At the DFT (PBE) level, GeNiPtSi in No. 6 shows an atomic volume of 14.7 Å^3/atom.

At the PET-OMat-S (machine-learned potential) level, Ni2PAsS2 in P21 shows an atomic volume of 14.8 Å^3/atom.

According to DFT (PBEsol), C3Hf2NZr2 in No. 166 has an atomic volume of 12.3 Å^3/atom.

According to DFT (PBEsol), rock salt indium nitride in No. 225 has an atomic volume of 12.6 Å^3/atom. In the lab, InN (P63mc) shows a volume of 15.39 Å³/atom (diffraction).

At the PBE+D3(BJ) level, ordered Hf0.5Ti0.5SSe in No. 6 shows an atomic volume of 21.1 Å^3/atom.

At the DFT (PBE) level, Nb3Mo4 in C2/m shows an atomic volume of 16.7 Å^3/atom.

According to rev-vdW-DF2, ordered W0.5Mo0.5S0.5Te1.5 in No. 26 has an atomic volume of 23.8 Å^3/atom.

According to DFT (r2SCAN), B2 RuZr in No. 221 has an atomic volume of 17.3 Å^3/atom. When RuZr (Pm-3m) is measured, the volume is 17.21 Å³/atom (diffraction).

According to PET-MAD-S 1.6+D3(BJ) (machine-learned potential), As2GaIn2Sb in No. 44 has an atomic volume of 28.1 Å^3/atom.

According to EAM (force field), W in Im-3m has an atomic volume of 15.5 Å^3/atom. As measured, it has a volume of 15.85 Å³/atom (298 K, diffraction).

At the DFT (PBE) level, ordered Al0.25In0.75N in No. 221 shows an atomic volume of 12.1 Å^3/atom.

At the DFT (PBEsol) level, TiWO5 in Pmn21 shows an atomic volume of 13.1 Å^3/atom.

At the DFT (PBE) level, rock salt zirconium carbide in No. 225 shows an atomic volume of 13.1 Å^3/atom. When it is measured, the volume is 12.98 Å³/atom (298 K, diffraction).

According to PBE+D3(BJ), iron(II) sulfide (FeS) in No. 129 has an atomic volume of 15.5 Å^3/atom. When it is measured, the volume is 16.98 Å³/atom (diffraction).

According to DFT (LDA), SSeW in No. 160 has an atomic volume of 18.1 Å^3/atom.

At the DFT (PBEsol) level, tetragonal BTO in No. 99 shows an atomic volume of 12.7 Å^3/atom. Measurements on it find a volume of 12.86 Å³/atom (diffraction).

At the DFT (PBEsol) level, BiO3Ti in No. 167 shows an atomic volume of 11.9 Å^3/atom.

At the DFT (PBEsol) level, indium antimonide (InSb) shows an atomic volume of 34.7 Å^3/atom. Experiment gives it a volume of 34.12 Å³/atom (diffraction).

At the MACE-MPA-0 (machine-learned potential) level, AuClCsI2 in No. 139 shows an atomic volume of 42.1 Å^3/atom.

At the PET-OMAD-S (machine-learned potential) level, ordered Zr0.5Ti0.5Ta6 in No. 148 shows an atomic volume of 17.8 Å^3/atom.

At the rigid-ion Morse (force field) level, ordered Ge0.5Si0.5O2 in No. 18 shows an atomic volume of 8.9 Å^3/atom.

According to MACE-MPA-0 (machine-learned potential), LuO7ScSi2 in No. 5 has an atomic volume of 12.3 Å^3/atom.

According to MACE-MPA-0+D3(BJ) (machine-learned potential), TiS3 in P21/m (remark: doubtful) has an atomic volume of 17.2 Å^3/atom. Measurements on TiS3 (P21/m) find a volume of 18.12 Å³/atom (293 K, diffraction).

According to MACE-MPA-0 (machine-learned potential), baddeleyite-type NOTa has an atomic volume of 10.9 Å^3/atom. Measurements on NOTa (P21/c) find a volume of 10.66 Å³/atom (diffraction).

According to DFT (LDA), M'-YTaO4 in P2/c has an atomic volume of 11.8 Å^3/atom. As measured, YTaO4 (P2/c) has a volume of 12.21 Å³/atom (diffraction).

According to r2SCAN+D3(BJ), zinc selenide (ZnSe) has an atomic volume of 22.2 Å^3/atom. In the lab, ZnSe (F-43m) shows a volume of 22.76 Å³/atom (diffraction).

According to DFT (PBEsol), CGeSiSn in No. 156 has an atomic volume of 18.3 Å^3/atom.

According to PET-OMAD-S (machine-learned potential), HgPb2Sn in Cm (remark: doubtful) has an atomic volume of 27.5 Å^3/atom.

At the SevenNet-l3i5 (machine-learned potential) level, ordered Rb0.5Na0.5O3 in No. 23 shows an atomic volume of 16.9 Å^3/atom.

According to DFT (PBEsol), ordered InAs0.5Sb0.5 in No. 115 has an atomic volume of 31.3 Å^3/atom.

At the SevenNet-0 (machine-learned potential) level, C14 ZrMn2 in P63/mmc shows an atomic volume of 14.5 Å^3/atom.

According to PET-OMat-S (machine-learned potential), BiGaZr2 in No. 38 has an atomic volume of 22.4 Å^3/atom.